Computed values

## Ga2CdSe2S2 in C2, (100) surface plane
r2SCAN results
surface energy per unit area: 0.5 J/m2

## NaCl-type gadolinium mononitride
r²SCAN+rVV10 results
modulus of elasticity in shear: 116 GPa
Young's modulus: 282 GPa

## Ni4Mg2C in I4_1/amd, (116) surface plane, spin polarization neglected
r2SCAN results
workfunction: 4.3 eV

## Ga2MgSiN4 in Pmn2_1
PBEsol results
bulk modulus K: 185 GPa

## TlPdEr in P-62m
r2SCAN results
remark: 4f moments left out
magnetization M: 0.0 μB/atom

## Fe2TlNa3O6 in C2/m
r²SCAN+U results
largest atomic magnetic moment: 4.04 μB
magnetic polarization J: 0.00 T
energy by which FM order is favored over the best competing order: -1 meV per magnetic atom

## GaCsS2-mC16
r²SCAN+rVV10 results
V/N: 30 Å^3/atom
experiment: volume = 30.83 Å³/atom (diffraction)

## Mo4Ta3 in I4/mmm, (217) surface plane
r2SCAN results
surface energy per unit area: 3.2 J/m2